Computed values

AcAgTeO6 (P312)
functional: LAK
E_form: -1.7 eV/atom

HfW4Se5Te5 (P3m1, No. 156)
functional: r²SCAN+rVV10
E_form: -0.2 eV/atom

zircon-type LuPO4 (I41/amd)
functional: vdW-DF-C09
remark: doubtful: it includes the strain energy of another functional's geometry
E_form: -3.1 eV/atom
experiment: formation enthalpy -1956 kJ/mol (powder, 298.15 K, oxide-melt solution calorimetry)

Cd2Hg3Se5 (R3m, No. 160)
functional: vdW-DF
remark: doubtful: it includes the strain energy of another functional's geometry
E_form: -0.4 eV/atom

Sc6Ag2Ga3Sn (I4mm, No. 107)
functional: DFT-PBEsol
E_form: -0.5 eV/atom

V3Ru3Ga2 (R3m, No. 160)
functional: DFT (r2SCAN)
E_form: -0.4 eV/atom

PbCaZnS3 (Cmcm)
functional: DFT-PBEsol
E_form: -1.1 eV/atom

Ga5AlN3P3 (P3m1)
functional: DFT-PBEsol
E_form: -0.3 eV/atom

KInO2 (R-3m, No. 166)
functional: RPA@r²SCAN
remark: doubtful: it includes the strain energy of another functional's geometry
E_form: -1.5 eV/atom

ZrTi5C4 (P3m1)
functional: MS1
E_form: -0.7 eV/atom

InAl2As2Sb (Cm, No. 8)
functional: DFT (r2SCAN)
E_form: -0.4 eV/atom

Al8Sb7As (Fmm2, No. 42)
functional: DFT-PBEsol
E_form: -0.1 eV/atom

NiHgC6N6 (Fm-3m, No. 225)
functional: MACE-MPA-0 (machine-learned potential)
E_form: 0.6 eV/atom

BaMg5Ga2 (Immm, No. 71)
functional: WC
E_form: -0.3 eV/atom

Cd3Sn2SeTe4 (R3m, No. 160)
functional: DFT (r2SCAN)
remark: doubtful: the cell's symmetry or starting geometry may have kept it from a lower structure
E_form: -0.4 eV/atom

BaBiAsO6 (P312)
functional: hybrid DFT (HSE06)
E_form: -1.6 eV/atom

PbCrS2 (P4/nmm, No. 129)
functional: DFT (LDA)
E_form: -0.4 eV/atom

Cd3LaZr2 (P4/mmm)
functional: DFT (r2SCAN)
E_form: -0.2 eV/atom

LiCu2TaSeS3 (C2, No. 5)
functional: AM05
remark: doubtful: it includes the strain energy of another functional's geometry
E_form: -0.8 eV/atom

LuAuO2 (R-3m, No. 166)
functional: SevenNet-l3i5 (machine-learned potential)
E_form: -2.3 eV/atom

Sr2PtPd3Ga4 (P-4m2, No. 115)
functional: DFT (r2SCAN)
E_form: -0.8 eV/atom

Pb2GeMgTe4 (Cmmm, No. 65)
functional: PET-OMat-S (machine-learned potential)
E_form: -0.4 eV/atom

W2ReS3Se3 (Cm, No. 8)
functional: DFT (LDA)
remark: doubtful: it includes the strain energy of another functional's geometry
E_form: -0.6 eV/atom

PbMgSeTe (P2/m, No. 10)
functional: DFT (LDA)
remark: doubtful: it includes the strain energy of another functional's geometry
E_form: -0.7 eV/atom